Simulation summary

HgZn2Sn intermetallic (F-43m) was studied in PW91, where its mean Fermi velocity equals 11.28 10⁵ m/s. Within DFT-PBE, TaGeSi (I4mm) (-2% uniaxial strain along [110]) is found to have a lattice constant a of 3.311 Å, a lattice constant c of 8.427 Å, a density of 10.13 g/cm³, a mean distance to the nearest neighbour of 2.696 Å, a shortest distance from Si to its first shell of neighbours of 2.687 Å and a longest distance from Si to its first shell of neighbours of 2.853 Å. Within DFT-PBE, In2Ag3Sn2 intermetallic (C2/m) (+0.75% shear deformation between [100] and [010]) is found to have a mean distance to the nearest neighbour of 2.951 Å, a shortest distance from Ag to its first shell of neighbours of 2.932 Å and a longest distance from Ag to its first shell of neighbours of 2.991 Å. A two-dimensional crystal of ScTeCl (at the lattice parameters of GaTeCl) was studied in DFT-r2SCAN, where its calculated smallest direct gap equals 2.339 eV. SnSiO4 (P-421m) (on the lattice of SnGeO4) was studied in DFT-PBE, where its mean electron effective mass equals 0.19 m_e. SiGe (Pmma) ((010)-plane biaxial strain: +2%) was studied in GFN1-xTB (tight binding), where its energy relative to the unstrained cell equals 8.073 meV/atom and its mean in-plane stress, positive in tension equals 2.757 GPa. Within SevenNet-l3i5 (machine-learned potential), PtIrSi (F-43m) (remark: without LO-TO splitting) is found to have a highest zone-center phonon frequency of 303 cm-1. zirconium tantalum tungsten carbide (ZrTa4W3C8) (R3m) was studied in DFT-PBEsol, where its formation energy equals -0.38 eV/atom. Within DFT-PBE, Li2AgTl (Fm-3m) is found to have a bulk modulus of 34 GPa. MgCdZnTe3 (P3m1) was studied in GW (G₀W₀@PBE), where its calculated band gap equals 1.91 eV. Within DFT-r2SCAN, TiAl2 intermetallic (Cmmm) (+1.8% shear deformation between [010] and [100]) is found to have a mean distance to the nearest neighbour of 2.701 Å, a shortest distance from Al to its first shell of neighbours of 2.683 Å and a longest distance from Al to its first shell of neighbours of 2.884 Å. Within PET-MAD-S 1.6 (machine-learned potential), aluminum gallium oxide (AlGa3O6) (Cm) (+2% uniaxial deformation along [001], cell otherwise fixed) is found to have an energy relative to the unstrained cell of 4.467 meV/atom and a uniaxial stress, positive in tension of 6.970 GPa. WAg intermetallic (Pm-3m) was studied in rev-vdW-DF2, where its density of states within about 0.2 eV of the Fermi level equals 1.259 states/eV per atom and its mean Fermi velocity equals 3.802 10⁵ m/s. Within DFT-r2SCAN, hexagonal Ni2In (P63/mmc) (at 10 GPa) is found to have a volume of 12.9 Å³/atom. In experiments on Ni2In (P63/mmc) at ambient pressure, the volume is 12.97 Å³/atom (diffraction). CdZnSSe (P3m1) ((0001)-plane biaxial strain: +0.75%) was studied in HSE06@PBE, where its calculated band gap equals 1.67 eV. In the lab, Cd0.5Zn0.5S0.5Se0.5 (wurtzite, P63mc) shows a band gap of 2.43 eV (film, 300 K, optical transmission). Within PBE+SOC, a two-dimensional crystal of InSbSTe2 (at the lattice parameters of BiSbSTe2) (remark: doubtful) is found to have an electron affinity of 5.14 eV. strontium calcium magnesium germanide (SrCa2MgGe2) (Pmn2_1) was studied in vdW-DF-cx (remark: doubtful: the gap is so narrow that the bands may be crossed or inverted), where its calculated band gap equals 0.05 eV. Within DFT-PBEsol, MgCuP (Pnma) (-1% biaxial strain in the (100) plane) (remark: without LO-TO splitting) is found to have a highest zone-center phonon frequency of 348 cm-1. potassium lithium osmium oxide (K2LiOs2O6) (R-3) was studied in SevenNet-l3i5 (machine-learned potential) (remark: without LO-TO splitting), where its highest zone-center phonon frequency equals 536 cm-1. Ni4TiGeO8 (F-43m) was studied in DFT-r2SCAN (remark: not the ground state), where its net magnetic moment equals 0.57 μB/atom. tetragonal rutile VO2 (+3% uniaxial deformation along [100]) was studied in DFT-PBEsol, where its lattice constant c equals 2.793 Å, its density equals 4.746 g/cm³, its mean distance to the nearest neighbour equals 1.906 Å, its shortest distance from V to its first shell of neighbours equals 1.906 Å, its longest distance from V to its first shell of neighbours equals 1.932 Å and its mean transverse strain equals -1.222 %. Experiment gives unstrained VO2 (C4 (rutile type), P42/mnm) a density of 4.65 g/cm³. Experiment gives unstrained VO2 (rutile, P42/mnm) a = 4.555, c = 2.851 Å. Within DFT-PBEsol, sodium bismuth oxide (NaBiO3) (C2/m) is found to have a mean electron effective mass of 0.37 m_e. Within DFT-PBE, TaSn4S9Se (P3m1) (remark: doubtful: it includes the strain energy of another functional's geometry) is found to have a formation energy of -0.40 eV/atom. cobalt nickel silicide (Co3NiSi8) (Cmmm) was studied in RPBE, where its density of states within about 0.4 eV of the Fermi level equals 0.284 states/eV per atom.